Calculated properties

Task: estimate the PET-OMat-S (machine-learned potential) result for Cs₂AgBiCl₆ (caesium silver bismuth chloride) in P4/mmm (at p = 6 GPa).
Answer: cell volume per atom 28 Å^3/atom
In experiments on Cs2AgBiCl6 (Fm-3m) at ambient pressure, the volume is 31.43 Å³/atom (293 K, diffraction).

Task: estimate the GGA-PBEsol result for ordered MgS₀.₅Se₀.₅ in P3m1.
Answer: cell volume per atom 24 Å^3/atom

Q: What does RPBE give for Li₂TaNbO₆ in R3 ((101̄0) in-plane biaxial strain of +1.5%)?
A: The cell volume per atom is 12 Å^3/atom.

Q: What does GGA-PBE give for AlLuO3 in P-3m1?
A: The cell volume per atom is 11 Å^3/atom.

Task: estimate the PET-OMat-S+D3(BJ) (machine-learned potential) result for ordered Sc₀.₅In₀.₅N in R3̄m.
Answer: cell volume per atom 12 Å^3/atom

Task: estimate the rigid-ion Morse (force field) result for TiSi₂O₆ in C222.
Answer: cell volume per atom 16 Å^3/atom

Q: What does SevenNet-0 (machine-learned potential) give for PdAuSn8 in C222?
A: The cell volume per atom is 26 Å^3/atom.

Q: What does GGA-PBE give for Sr₂RuSnO₆ in P4/mmm?
A: The cell volume per atom is 13 Å^3/atom.

Q: What does GGA-PBEsol give for C54-titanium disilicide ((010) in-plane biaxial strain of -2.4%)?
A: The cell volume per atom is 13 Å^3/atom.
When unstrained TiSi2 (Fddd) is measured, the volume is 14.14 Å³/atom (diffraction).

Q: What does GGA-PBE give for PtNi₃Si₂ in P3̄m1?
A: The cell volume per atom is 12 Å^3/atom.

Task: estimate the MACE-MPA-0 (machine-learned potential) result for VPb₂ in P6₂22.
Answer: cell volume per atom 25 Å^3/atom

Task: estimate the Tersoff (force field) result for Ge₁₁Si in Cm ((010) in-plane biaxial strain of -0.5%).
Answer: cell volume per atom 22 Å^3/atom

Task: estimate the GGA-PBE result for hexagonal germanium(IV) oxide.
Answer: cell volume per atom 14 Å^3/atom
Experimentally, it has a volume of 13.54 Å³/atom (298 K, diffraction).

Q: What does DFT-LDA give for Co2Ni2Cu in R3m (-0.75% biaxial strain in the (0001) plane)?
A: The cell volume per atom is 10 Å^3/atom.

Q: What does GGA-PBE give for Ge₂N₂O in Imm2 (+1.5% [010] uniaxial strain)?
A: The cell volume per atom is 14 Å^3/atom.
In experiments on unstrained Ge2N2O (Cmc21), the volume is 13.68 Å³/atom (diffraction).

Q: What does GGA-PBE give for Ba₃TaTi₂O₉ in P4/mmm?
A: The cell volume per atom is 13 Å^3/atom.

Task: estimate the SevenNet-0+D3(BJ) (machine-learned potential) result for KLiTaNbS₆ in R3.
Answer: cell volume per atom 22 Å^3/atom

Task: estimate the PET-OMAD-S (machine-learned potential) result for Ag₅AsBr₂ in R3̄m.
Answer: cell volume per atom 22 Å^3/atom

Q: What does SevenNet-l3i5 (machine-learned potential) give for germanium-I?
A: The cell volume per atom is 24 Å^3/atom.
When it is measured, the volume is 22.63 Å³/atom (diffraction).

Q: What does GGA-PBEsol give for θ-Al2O3 in C2/m?
A: The cell volume per atom is 9 Å^3/atom.
In the lab, it shows a volume of 9.37 Å³/atom (diffraction).

Q: What does PET-OMat-S+D3(BJ) (machine-learned potential) give for ordered CdSe₀.₂₅Te₀.₇₅ in R3m?
A: The cell volume per atom is 33 Å^3/atom.

Q: What does DFT-LDA give for BaPbTi2O6 in Fm-3m?
A: The cell volume per atom is 12 Å^3/atom.

Task: estimate the r2SCAN+D3(BJ) result for CsCl-type CsAu in Pm-3m (+2.4% uniaxial strain along [001]).
Answer: cell volume per atom 38 Å^3/atom
When unstrained CsAu (Pm-3m) is measured, the volume is 38.71 Å³/atom (diffraction).

Q: What does MACE-MPA-0+D3(BJ) (machine-learned potential) give for GeSSe in P3m1?
A: The cell volume per atom is 21 Å^3/atom.

Q: What does r2SCAN+rVV10 give for HfSnTe4 in P-3m1?
A: The cell volume per atom is 32 Å^3/atom.

Task: estimate the rVV10 result for In₃GaSe₃S in P3m1 (at p = 2 GPa).
Answer: cell volume per atom 27 Å^3/atom

Q: What does GFN1-xTB (tight binding) give for ZrSi₅N₈ in I4̄?
A: The cell volume per atom is 11 Å^3/atom.

Task: estimate the GGA-PBE result for cubic lanthanum manganese oxide (at p = 12 GPa).
Answer: cell volume per atom 11 Å^3/atom
Experimentally, LaMnO3 (Pnma) at ambient pressure has a volume of 12.14 Å³/atom (diffraction).

Task: estimate the DFT-LDA result for Nb₃MoO₈ in Cmmm (remark: doubtful).
Answer: cell volume per atom 11 Å^3/atom

Task: estimate the revPBE+U result for Sr₂TiSnO₆ in P4/mmm (at p = 8 GPa).
Answer: cell volume per atom 13 Å^3/atom

Task: estimate the PBE+U result for Eu₄Pd₈Cu₄C in P4/mmm.
Answer: cell volume per atom 18 Å^3/atom

Q: What does GGA-PBE give for zinc-blende gallium monoarsenide in F4̄3m?
A: The cell volume per atom is 24 Å^3/atom.
As measured, it has a volume of 22.59 Å³/atom (diffraction).